{"formula": "hcp Co", "sg": "P63/mmc", "case": "spins up-down-up-down", "xc": "PBEsol", "remark": "doubtful", "density of electronic states g(E) within roughly 0.4 eV on either side of the Fermi level [states/eV per atom]": 2.602, "maximum site-projected spin moment [μ_B]": 0.000, "energy referenced to the solution from a parallel initial spin alignment [meV per Co atom]": 190.0, "experiment": "Co (P63/mmc): ordered moment 1.71 μB (powder, for Co)"}
{"formula": "Ga2Cu2ZrHf", "sg": "P-6m2, #187", "case": "P-6m2-ordered, unlike-pair fraction 25%", "xc": "rev-vdW-DF2", "density of electronic states g(E) within roughly 0.4 eV on either side of the Fermi level [states/eV per atom]": 0.526}
{"formula": "Sn2Mn3", "sg": "Pnma, #62", "xc": "mTASK", "density of electronic states g(E) within roughly 0.4 eV on either side of the Fermi level [states/eV per atom]": 0.435, "spin polarisation of the electronic states near the Fermi level [%]": -47.93, "maximum site-projected spin moment [μ_B]": 3.732, "experiment": "ordered moment 3 μB (powder, for Mn, neutron diffraction at low temperature)"}
{"formula": "CoIr2W", "sg": "I4/mmm, #139", "case": "collinear uudd ordering", "xc": "r²SCAN", "density of electronic states g(E) within roughly 0.4 eV on either side of the Fermi level [states/eV per atom]": 0.626, "maximum site-projected spin moment [μ_B]": 1.791}
{"formula": "Sn5Mg2S5Se2", "sg": "R3m, #160", "case": "-0.8% biaxial strain parallel to (10-10)", "xc": "LDA", "density of electronic states g(E) within roughly 0.4 eV on either side of the Fermi level [states/eV per atom]": 0.063}
{"formula": "NiSb4Te7", "sg": "P-3m1, #164", "case": "external pressure of 6 GPa", "xc": "optPBE-vdW", "remark": "doubtful: the average over energy may be far from the value at the Fermi level itself, and can even change the other way", "density of electronic states g(E) within roughly 0.4 eV on either side of the Fermi level [states/eV per atom]": 0.465}
{"formula": "Ga2Co3Mn", "sg": "P-3m1, #164", "case": "+1.2% uniaxial strain parallel to [1-100]", "xc": "r²SCAN", "density of electronic states g(E) within roughly 0.4 eV on either side of the Fermi level [states/eV per atom]": 0.613, "maximum site-projected spin moment [μ_B]": 3.270, "energy difference ΔE with respect to the unstrained lattice [meV atom⁻¹]": 1.085, "uniaxial stress σ (positive in tension) [GPa]": 2.623}
{"formula": "4H(a)-tantalum diselenide", "case": "+1.5% biaxial strain parallel to (0001)", "xc": "rev-vdW-DF2", "density of electronic states g(E) within roughly 0.4 eV on either side of the Fermi level [states/eV per atom]": 0.693, "energy difference ΔE with respect to the unstrained lattice [meV atom⁻¹]": 5.851, "⟨σ_∥⟩ (tension positive) [GPa]": 2.832}
{"formula": "BiTi2Sc2Sb", "sg": "Cmcm, #63", "xc": "HSE06", "density of electronic states g(E) within roughly 0.4 eV on either side of the Fermi level [states/eV per atom]": 0.851}
{"formula": "In6AuCuPd8", "sg": "I4/mmm, #139", "xc": "PBEsol", "density of electronic states g(E) within roughly 0.4 eV on either side of the Fermi level [states/eV per atom]": 0.351}
{"formula": "Ni3Pt5", "sg": "Cmmm, #65", "case": "opposite spins on successive (100) layers", "xc": "MS-B86bl", "density of electronic states g(E) within roughly 0.4 eV on either side of the Fermi level [states/eV per atom]": 1.226, "maximum site-projected spin moment [μ_B]": 0.898}
{"formula": "Zn3Pb3S2Te4", "sg": "P4mm, #99", "xc": "r²SCAN", "density of electronic states g(E) within roughly 0.4 eV on either side of the Fermi level [states/eV per atom]": 0.269}
{"formula": "Ni7PtCoFe3", "sg": "Pmmm, #47", "case": "+1% biaxial (001) strain at constant perpendicular cell length", "xc": "HSE06", "density of electronic states g(E) within roughly 0.4 eV on either side of the Fermi level [states/eV per atom]": 0.202, "spin polarisation of the electronic states near the Fermi level [%]": -5.21, "maximum site-projected spin moment [μ_B]": 3.538, "energy difference ΔE with respect to the unstrained lattice [meV atom⁻¹]": 2.907, "⟨σ_∥⟩ (tension positive) [GPa]": 3.826}
{"formula": "Ga4RhRu5Mn2", "sg": "Cm, #8", "case": "+3% biaxial strain parallel to (010)", "xc": "TASK", "remark": "not the ground state", "density of electronic states g(E) within roughly 0.4 eV on either side of the Fermi level [states/eV per atom]": 0.591, "spin polarisation of the electronic states near the Fermi level [%]": 40.10, "maximum site-projected spin moment [μ_B]": 3.785}
{"formula": "Fe2Co5Ni5", "sg": "C2/m", "case": "+1% biaxial strain in the (010) plane, other dimensions held", "xc": "HSE06", "density of electronic states g(E) within roughly 0.4 eV on either side of the Fermi level [states/eV per atom]": 0.285, "spin polarisation of the electronic states near the Fermi level [%]": -27.42, "maximum site-projected spin moment [μ_B]": 3.354}
{"formula": "AuUSb2", "sg": "P4/nmm, #129", "case": "+3% biaxial (001) strain at constant perpendicular cell length", "xc": "SOGGA", "density of electronic states g(E) within roughly 0.4 eV on either side of the Fermi level [states/eV per atom]": 1.733, "maximum site-projected spin moment [μ_B]": 2.292}
{"formula": "In2Co", "sg": "Fddd, #70", "case": "+0.75% uniaxial strain parallel to [001]", "xc": "r²SCAN", "remark": "doubtful: the average over energy may be far from the value at the Fermi level itself, and can even change the other way", "density of electronic states g(E) within roughly 0.4 eV on either side of the Fermi level [states/eV per atom]": 0.864}
{"formula": "C2H3HgClN", "sg": "P21/m, #11", "xc": "rev-vdW-DF2", "density of electronic states g(E) within roughly 0.4 eV on either side of the Fermi level [states/eV per atom]": 0.091}
{"formula": "V5MnB8", "sg": "C2, #5", "case": "-0.5% biaxial strain parallel to (100)", "xc": "HSE06", "density of electronic states g(E) within roughly 0.4 eV on either side of the Fermi level [states/eV per atom]": 0.238, "spin polarisation of the electronic states near the Fermi level [%]": -0.06, "maximum site-projected spin moment [μ_B]": 2.986}
{"formula": "SnCd5SeTe5", "sg": "Cm", "case": "on the lattice of SnGe5SeTe5", "xc": "r²SCAN", "density of electronic states g(E) within roughly 0.4 eV on either side of the Fermi level [states/eV per atom]": 0.236}
{"formula": "Cu2Ca3O4Cl2", "sg": "I4/mmm, #139", "case": "+2% biaxial (100) strain at constant perpendicular cell length", "xc": "rev-vdW-DF2", "density of electronic states g(E) within roughly 0.4 eV on either side of the Fermi level [states/eV per atom]": 0.149}
{"formula": "GaCoRuTa", "sg": "F-43m, #216", "xc": "AM05", "density of electronic states g(E) within roughly 0.4 eV on either side of the Fermi level [states/eV per atom]": 0.653, "spin polarisation of the electronic states near the Fermi level [%]": 30.48, "maximum site-projected spin moment [μ_B]": 0.735}
{"formula": "Co8MoWTi2", "sg": "P3m1, #156", "case": "+5.4% [0001]/[1-100] shear strain", "xc": "optPBE-vdW", "density of electronic states g(E) within roughly 0.4 eV on either side of the Fermi level [states/eV per atom]": 1.496, "spin polarisation of the electronic states near the Fermi level [%]": -17.43, "maximum site-projected spin moment [μ_B]": 1.020}
{"formula": "Pb13Sn2Si", "sg": "P3m1, #156", "xc": "r²SCAN", "density of electronic states g(E) within roughly 0.4 eV on either side of the Fermi level [states/eV per atom]": 0.284}
{"formula": "C12H12Br4CuN2", "sg": "P-1", "case": "+1.6% biaxial strain in the (100) plane, other dimensions held", "xc": "rVV10", "remark": "doubtful: a missing or small moment may come from starting with too little spin, or none", "density of electronic states g(E) within roughly 0.4 eV on either side of the Fermi level [states/eV per atom]": 0.092}
{"formula": "ordered Zr0.75Ti0.25Sb", "sg": "P-6m2, #187", "case": "P-6m2-ordered, unlike-pair fraction 50%", "xc": "HSE06", "density of electronic states g(E) within roughly 0.4 eV on either side of the Fermi level [states/eV per atom]": 0.426}
{"formula": "InY3N2", "sg": "P63/mmc, #194", "case": "external pressure of 8 GPa", "xc": "PBEsol", "density of electronic states g(E) within roughly 0.4 eV on either side of the Fermi level [states/eV per atom]": 0.415}
{"formula": "LaY3Si4", "sg": "Cm", "case": "Cm order with 44% unlike pairs", "xc": "MS0", "density of electronic states g(E) within roughly 0.4 eV on either side of the Fermi level [states/eV per atom]": 0.573}
{"formula": "Al7CoTa2Ti2", "sg": "Imm2, #44", "case": "-1.5% biaxial strain parallel to (001)", "xc": "SOGGA", "density of electronic states g(E) within roughly 0.4 eV on either side of the Fermi level [states/eV per atom]": 0.585, "spin polarisation of the electronic states near the Fermi level [%]": -2.04, "maximum site-projected spin moment [μ_B]": 0.459}
{"formula": "PbOsTi", "sg": "Cmcm, #63", "xc": "r²SCAN", "density of electronic states g(E) within roughly 0.4 eV on either side of the Fermi level [states/eV per atom]": 0.607}
{"formula": "Co4UB", "sg": "P6/mmm, #191", "xc": "TM", "remark": "doubtful", "density of electronic states g(E) within roughly 0.4 eV on either side of the Fermi level [states/eV per atom]": 1.038, "spin polarisation of the electronic states near the Fermi level [%]": -38.70, "maximum site-projected spin moment [μ_B]": 1.737}
{"formula": "Sn8Au2Pd3Co", "sg": "Pm, #6", "xc": "GAM", "density of electronic states g(E) within roughly 0.4 eV on either side of the Fermi level [states/eV per atom]": 0.428}